DFT results

1. BaNi2PAs (space group #107): DFT-LDA N(E) within ~0.2 eV of E_F 0.729 states/eV per atom
2. orthorhombic InS (space group Pnnm), -1.5% biaxial strain in the (001) plane: PET-MAD-S 1.6 (machine-learned potential) (remark: doubtful: it relaxed to a cell whose proportions differ from the given one's by over 8%) V/N 24.2 Å³ per atom [experiment: unstrained InS (Pnnm): volume = 23.29 Å³/atom (diffraction)]
3. In3Ga (space group Fm-3m): PET-OMat-S (machine-learned potential) V/N 25.7 Å³ per atom
4. ZrSSe (space group #156): rev-vdW-DF2 G_VRH 24.70 GPa, Young's modulus (Voigt–Reuss–Hill average) 60.08 GPa, elastic constant C11 120.9 GPa, elastic constant C12 24.92 GPa, elastic constant C13 8.78 GPa